According to r²SCAN, bcc Li (+2.4% [001] uniaxial strain, lateral dimensions fixed) has an electronic DOS in a window of about ±0.2 eV centered on the Fermi energy of 0.441 states/eV per atom, an average Fermi velocity of 9.309 10⁵ m/s, a Drude ħω_p (rms average over x, y and z) of 6.910 eV, an ab-plane unscreened plasma frequency of 6.915 eV, a free-carrier plasma energy in the c direction of 6.899 eV and a product of resistivity and electron mean free path, averaged over directions of 9.804 10⁻¹⁶ Ω m². In the lab, unstrained Li (Im-3m) shows a plasma energy of 6.4 eV (by fitting optical data) and a plasma energy of 6.4 eV (Drude fit to optical data).
According to WC, La2NiGa (space group P4/mmm) has an electronic DOS in a window of about ±0.2 eV centered on the Fermi energy of 0.815 states/eV per atom and an average Fermi velocity of 3.566 10⁵ m/s.